Calculated properties

Within r2SCAN+rVV10, Sc4C2S (space group Cmcm) is found to have a net magnetic moment μ of 0.00 μ_B/atom.
cubic Cu6ScO8 (space group Fm-3m) was studied in r2SCAN meta-GGA, where its elastic shear modulus equals 43 GPa and its elastic modulus equals 118 GPa.
Within HSEsol, tetragonal RhZn8GaSi6Sb16 (space group I-4) (NSP calculation) is found to have a calculated band-gap energy of 0.23 eV.
Within DD-r2SCANH with spin-orbit coupling, tetragonal CsZn4P3 (space group P4/mmm) is found to have a calculated band-gap energy of 0.99 eV.
Zr on Tm's site in TmCl2F (space group Immm) was studied in the study of a defect in HSE06 (with r2SCAN+rVV10's lattice and size correction) (remark: 4f levels left out), where its HSE06 energy separation between the deepest defect level and the nearest band edge equals 2.00 eV and its HSE06 donor transition level of the dopant below the conduction-band minimum equals 2.00 eV.
Within r2SCAN+rVV10, orthorhombic Cs2(NO2)(NO3) (space group Ima2) is found to have a heat of formation of -1.09 eV atom⁻¹.
Within r2SCAN meta-GGA, triclinic CeHf3O8 (space group P1) is found to have an elastic shear modulus of 97 GPa and an elastic modulus of 251 GPa.
A Co_B center in zinc-blende BP was studied in r2SCAN, against HSE06's band edges, where its min(E_T − E_V, E_C − E_T) for the deepest defect level equals 0.82 eV.
Ti2NbGe2 (space group P4/mbm) was studied in r2SCAN meta-GGA, where its volume equals 16.2 Å3/atom.
Within HSE06 hybrid DFT, trigonal Bi2Mg4O9 (space group P-3c1) is found to have a calculated band-gap energy of 2.89 eV.
Within HSE06 hybrid DFT, β-NbON is found to have a calculated band-gap energy of 2.77 eV. When NbON (P21/c) is measured, the band gap is 2.1 eV (film).
monoclinic Ca3Al8ZrO16 (space group Cm) was studied in r2SCAN meta-GGA, where its volume equals 10.3 Å3/atom.